RbInSe (P21/m) was studied in r2SCAN, where its cell volume per atom equals 34 Å³/atom.

Within PBEsol, NaLiTa2S4 (P-3m1, No. 164) is found to have a cell volume per atom of 16 Å³/atom.

ScMoN3 (Ama2, No. 40) ((100) in-plane biaxial strain of +3%) was studied in r2SCAN, where its cell volume per atom equals 14 Å³/atom.

Experiment gives BaCu2GeS4 (P31) a volume of 21.65 Å³/atom (diffraction). BaCu2GeS4 (P3121, No. 152) was studied in r2SCAN, where its cell volume per atom equals 22 Å³/atom.

Cd4HgS4Se (R3m, No. 160) was studied in HSE06, where its cell volume per atom equals 26 Å³/atom.

Experimentally, SrAg5 (P6/mmm) at ambient pressure has a volume of 21.29 Å³/atom (diffraction). Within PET-OMat-S (machine-learned potential), SrAg5 (F-43m, No. 216) (P = 2 GPa) is found to have a cell volume per atom of 21 Å³/atom.

Within PBEsol, CsLiHfBr4Cl2 (C2, No. 5) is found to have a cell volume per atom of 35 Å³/atom.

Within HSE06, GeSi3O8 (P-4, No. 81) is found to have a cell volume per atom of 15 Å³/atom.

MgSnP2O8 (C2/m, No. 12) ((100) in-plane biaxial strain of -1%) was studied in r2SCAN, where its cell volume per atom equals 11 Å³/atom.

Within MS1, Ta2PdSi2 (Immm) is found to have a cell volume per atom of 15 Å³/atom.

RbIn4I5 (I4/m) was studied in PBE0+SOC, where its cell volume per atom equals 45 Å³/atom.

Within PBEsol, Cs4BaSr3Bi4 (I-42m, No. 121) ((001) in-plane biaxial strain of +0.8%) is found to have a cell volume per atom of 50 Å³/atom.

When Se (R-3) at ambient pressure is measured, the volume is 27.51 Å³/atom (diffraction). Within HSE06+D3, rhombohedral Se (R-3) (at 2 GPa) is found to have a cell volume per atom of 25 Å³/atom.

Within r2SCAN, Cd6Zn2SSe7 (P3m1, No. 156) ((0001) in-plane biaxial strain of +1.5%) is found to have a cell volume per atom of 27 Å³/atom.

Within r2SCAN, Cd2Si2PSbAs2 (C2, No. 5) is found to have a cell volume per atom of 25 Å³/atom.

Al4GaP3Se3 (Pmm2, No. 25) was studied in r2SCAN, where its cell volume per atom equals 22 Å³/atom.

Within PBEsol, spinel cadmium gallate (Fd-3m, No. 227) is found to have a cell volume per atom of 12 Å³/atom.

Mg3SeTe2 (I-4m2, No. 119) was studied in PBEsol, where its cell volume per atom equals 31 Å³/atom.

As measured, AlN (P63mc) at ambient pressure has a volume of 10.43 Å³/atom (diffraction). aluminum nitride (P42/mnm, No. 136) (P = 3 GPa) was studied in PBEsol, where its cell volume per atom equals 11 Å³/atom.

Within HSE06, FeZn5 (R32, No. 155) (remark: not the ground state) is found to have a cell volume per atom of 15 Å³/atom.

Within r2SCAN+D3(BJ), gallium vanadate (F-43m, No. 216) is found to have a cell volume per atom of 22 Å³/atom.

MnNiSi4 (P4/mmm) was studied in optB86b-vdW, where its cell volume per atom equals 13 Å³/atom.

half-Heusler ZrRuTe was studied in SCAN+rVV10, where its cell volume per atom equals 20 Å³/atom.

LiIrS2 (P-3m1, No. 164) was studied in r2SCAN, where its cell volume per atom equals 16 Å³/atom.

AgAu3In8 (Pm-3m, No. 221) was studied in PBEsol, where its cell volume per atom equals 23 Å³/atom.

InSiTe2S (C2, No. 5) was studied in rVV10, where its cell volume per atom equals 29 Å³/atom.

Within GAM, Al2PAs (P21/m, No. 11) is found to have a cell volume per atom of 23 Å³/atom.

Measurements on KYF4 (P32) find a volume of 16.39 Å³/atom (293 K, diffraction). Within r2SCAN, potassium yttrium tetrafluoride (P4/mmm, No. 123) is found to have a cell volume per atom of 15 Å³/atom.

In experiments on unstrained CuInSe2 (I-42d), the volume is 24.30 Å³/atom (293 K, diffraction). chalcopyrite CuInSe2 (I-42d) (+1.6% biaxial strain in the (110) plane) was studied in PBEsol, where its cell volume per atom equals 24 Å³/atom.

BaAg2MoS4 (I222) was studied in BLYP (remark: not the ground state), where its cell volume per atom equals 27 Å³/atom.

CuAlSeS (Cc) was studied in HSE06, where its cell volume per atom equals 20 Å³/atom.

Within r2SCAN, Pt5Cd (P4/mmm, No. 123) is found to have a cell volume per atom of 16 Å³/atom.